Within rev-vdW-DF2, AsS [Fm-3m, cubic] is found to have a volume of 19.1 Å³ per atom. In the lab, AsS (P21/c) shows a volume of 25.00 Å³/atom (293 K, diffraction).